Simulation summary

Experimentally, Al1 Ga1 O3 (alloy, R-3c) has a band gap of 6.45 eV (film, XPS energy-loss onset). At the PBE+D3(BJ) level, the (0001) Al1 Ga1 O3 surface (No. 148) (8.8 Å thick film) shows a calculated band gap E_g of 3.53 eV.

At the PBEsol+D3(BJ) level, SnPbSi4C3Ge3 (Cm) (remark: doubtful: it includes the strain energy of another functional's geometry) shows a mixing enthalpy with respect to Cm Sn2Si4C3Ge3 and Cm Pb2Si4C3Ge3 of 33.64 meV atom⁻¹.